Calculated properties

## rock-salt lithium chloride, -2% biaxial strain in the (001) plane
WC results
calculated band gap: 6.4 eV
measured: unstrained LiCl (NaCl structure, Fm-3m): band gap 9.4 eV

## orthorhombic ordered In0.8Al0.2P0.4Sb0.6 in Imm2, No. 44, +0.5% biaxial strain in the (001) plane
PBE0 results
calculated band gap: 1.2 eV

## monoclinic Nb2VN3 in C2/m, No. 12, +3% biaxial strain in the (001) plane, other dimensions held
r2SCAN meta-GGA results
calculated band gap: 0.0 eV

## orthorhombic Zn3S2Se in Imm2, No. 44
HSEsol results
calculated band gap: 2.9 eV

## rhombohedral Sr2OTe in R-3m, No. 166
PBE0@PBE results
calculated band gap: 2.5 eV

## ordered WTe0.75S1.25, 2D form, +0.75% biaxial strain in its plane
WC results
calculated band gap: 0.0 eV

## GaAlO3 in R-3, +1.6% biaxial strain in the (0001) plane, other dimensions held
mBJ results
calculated band gap: 5.3 eV
measured: GaAlO3 (alloy, R-3c): band gap 6.45 eV (film, XPS energy-loss onset)

## monoclinic La4Y2O9 in C2/m, No. 12, -0.8% biaxial strain in the (001) plane
DFT-LDA results
calculated band gap: 3.7 eV